Calculations on monoclinic tin silicide (Sn3Si2) (Cm) (biaxially strained by -2% in the (001) plane) with r2SCAN meta-GGA yield a volume of 28 Å³ per atom.

Calculations on antifluorite Li2O (biaxially strained by +1.2% in the (110) plane) with PET-MAD-S 1.6 (machine-learned potential) yield a lowest optical phonon at the zone centre (negative if imaginary) of 433.4 cm⁻¹.

Calculations on nickeline (NiAs) (P63/mmc) (10 GPa) with MACE-MPA-0 (machine-learned potential) yield a volume of 14 Å³ per atom. In experiments on NiAs (P63/mmc) at ambient pressure, the volume is 14.07 Å³/atom (diffraction).

With GGA-PBE, we obtain for NiAuSn2 (P-3m1) a calculated band gap of 0.0 eV.

With GGA-PBEsol, we obtain for orthorhombic MnFePtNi intermetallic (Pmmm) a formation energy of -0.2 eV per atom.

With PBE+D3(BJ), we obtain for WTiSe2Te2 (P3m1) a density of states within about 0.2 eV of the Fermi level of 0.416 states/eV per atom.

Calculations on orthorhombic aluminum titanium oxide (Al2TiO5) (Cmc21) with GGA-PBEsol yield a lattice constant a of 3.633 Å, a lattice constant b of 9.451 Å, a lattice constant c of 9.534 Å, a density of 3.689 g/cm³, a mean distance to the nearest neighbour of 1.852 Å and a shortest distance from Ti to its first shell of neighbours of 1.817 Å. In experiments on Al2TiO5 (tialite, Cmcm), the density is 3770 kg/m³.

With r2SCAN+rVV10, we obtain for BP (Fmm2) an energy relative to the wurtzite structure of 415.7 meV/atom.

Calculations on WMoC2O2 (Cm) (+1% uniaxial strain along [010]) with PBE+D3(BJ) yield a longest distance from W to its first shell of neighbours of 2.130 Å and a mean transverse strain of -0.086 %.

With HSE06@PBE, we obtain for a sheet of MoW2S6 a calculated band gap of 2.3 eV.

Calculations on orthorhombic LiMg3Gd4Cd4 intermetallic (Amm2) with PBE+U yield a volume of 25 Å³ per atom.

Calculations on orthorhombic GeSi3C4 (Pmm2) (4 GPa) with DFT-LDA yield a density of states within about 0.2 eV of the Fermi level of 0.177 states/eV per atom.